According to revTPSS, B19 MoIr (Pmma) has a volume of 14.6 A^3/atom. When it is measured, the volume is 14.64 Å³/atom (diffraction).
According to r2SCAN, the (001) surface of RbV3O8 (P21/m) has a VBM depth below vacuum of 6.07 eV.
At the r2SCAN level, a dilute O impurity in Ti₂NbC₃ (Pnma) shows a C-site substitutional solution enthalpy of O of -4.75 eV, an E_sol(O_C) at the solubility limit of -0.02 eV and a misfit volume of substitutional oxygen on the carbon sublattice of -0.1 Å³.
At the r2SCAN+rVV10 level, CsCu5S3 (Pmma) shows a G-modulus of 20 GPa and a Young's modulus (Y) of 52 GPa.
According to HSE06 with spin-orbit coupling where it matters, over all directions, CaCdO₂ (P4/mmm) has an electron effective mass m* of 0.23 m_e.
According to PBEsol, the (1 0 1) facet of Zn₃Bi₄Sb₂ (P1̄) (remark: perhaps lowered by a distortion) has a specific surface energy of 0.35 J/m2.
At the the study of adsorption in HSE06+D4 (starting from r2SCAN's structures) level, the (101̄0) facet of Re₂B₃ (P6₃/mmc) shows an adsorption energy ΔE_H calculated with HSE06+D4 of -1.10 eV, a ΔE_ads(CO) at the HSE06-D4 level of -2.82 eV and a HSE06-D4 adsorption energy of H relative to that of CO of 1.72 eV.
According to r2SCAN, trihafnium tetranitride (Hf₃N₄) (I4/mmm) has a bulk elastic modulus of 239 GPa. When Hf3N4 (cubic (c-Hf3N4), I-43d) is measured, the bulk modulus is 227 GPa.
At the r2SCAN level, TiAuAl₂ (P4/mmm) shows a heat of formation of -0.54 eV/atom.
At the HSE06 with spin-orbit coupling where it matters, at 300 K level, Lu₃SbO₇ (Cmcm) shows an electron density-of-states effective mass (HSE06) of 0.44 m_e.
According to r2SCAN+rVV10, Mg2PtAl (P63/mmc) (remark: metallic, and in good metals electrons carry most of the heat) has an average sound velocity v_m of 3.33 km/s, a longitudinal sound velocity along the fastest direction of 5.58 km/s, a slowest speed of sound in any crystal direction of 2.98 km/s, an acoustic impedance Z (polycrystal) of 33.6 MRayl and a Cahill's glass limit of the phonon thermal conductivity at 300 K of 0.84 W m-1 K-1.
According to r2SCAN+rVV10, the (001) surface of Cu2CdSnTeS3 (Cm) has a specific surface energy of 0.43 J/m2.
According to HSE06, BiSb3Te6 (R-3m) has a computed min. direct gap of 0.57 eV. In the lab, BiSb3Te6 (alloy, R-3m) shows a band gap of 0.17 eV (FTIR absorption edge).
According to r2SCAN, Zr₈Nb₇InC₁₆ (P1̄) has a heat of formation of -0.69 eV/atom.
At the HSE06+D3 level, Ga₃₆TeSe₃₅ (P3m1) shows a computed band gap with SOC of 1.69 eV, a D_calc of 5.23 g/cc and a formation energy ΔE_cp relative to the most competing phases of 2 meV per atom.
According to r2SCAN, Zr₆PtSn (Pm3̄) has a volume of 21.1 A^3/atom.
According to r2SCAN, the (213̄0) facet of Zr₅CuSb₃ (P6₃/mcm) has a work function Φ of 3.99 eV.
According to r2SCAN+rVV10, the (0 1 5) facet of ScTiGe₄ (Amm2) has a specific surface energy of 1.42 J/m2.
At the r2SCAN level, CaLaGa₃OS₆ (P2₁) shows a heat of formation of -1.67 eV/atom.
At the r2SCAN level, YTa₂N₄ (Cmcm) shows a D_calc of 10.30 g/cc, a formation energy ΔE_cp relative to the most competing phases of -86 meV per atom, an atomization energy per atom of 7.17 eV/atom and a D(E_F) of 0.16 per eV per atom.
At the r2SCAN+U level, CrTi₂O₆ (C2/m) shows a heat of formation of -2.81 eV/atom.
According to r2SCAN, the (1 7 0) facet of YNiAl₂ (Cmcm) (no spin) has a work function Φ of 3.18 eV.
According to HSE06, RbSH (P21/m) has a computed min. direct gap of 4.32 eV and a computed band gap with SOC of 4.30 eV.
At the r2SCAN+rVV10 level, silver indium ditelluride (AgInTe₂) (P4̄m2) shows a D_calc of 5.93 g/cc, a formation energy ΔE_cp relative to the most competing phases of 9 meV per atom and an atomization energy per atom of 3.00 eV/atom. In experiments on AgInTe2 (I-42d), the cohesive energy is 2.68 eV per atom (mass spectrometry). In experiments on AgInTe2 (chalcopyrite, I-42d), the density is 6.12 g/cm³ (X-ray).
At the HSE06 level, LuGaO₃ (P6₃cm) shows a minimum direct CB1–CB2 splitting near the CBM (HSE06, up to 5 eV) of 1.11 eV.
At the the study of a defect (r2SCAN, along one configuration coordinate) level, Si on V's site in LaBiV2O8 (I-4m2) shows a total Huang-Rhys (HR) factor of the defect centre of 26.7 and an acceptor emission bandwidth at RT of 0.743 eV.
At the RPBE level, Ca₅Pd₆Ge₆ (Im3̄m) (remark: +0.98 eV on another face) shows a RPBE adsorption energy difference ΔE_H − ΔE_CO of 0.76 eV.
At the HSE06 level, Sr3Ga2O6 (R3c) shows a computed min. direct gap of 4.68 eV and a computed band gap with SOC of 4.68 eV.
At the r2SCAN level, the (0 0 1) facet of ThMo₂Si₂C (P4/mmm) shows an E_ad of O using r²SCAN of -2.30 eV, an E_ad of N using r²SCAN of -1.80 eV and a r²SCAN adsorption energy difference ΔE_N* − ΔE_O* of 0.494 eV.
According to r2SCAN+rVV10, the (112̄0) facet of Ca₃Pd₂ (R3̄) has a work function Φ of 2.74 eV.
At the r2SCAN+rVV10 level, the (1 1 0) facet of KAlTe₂ (I4/mcm) (remark: may be polar) shows a specific surface energy of 0.87 J/m2.
According to r2SCAN+rVV10, In₂₇AsP₂₆ (F4̄3m) has a magnetic moment per atom of 0.00 μB/atom.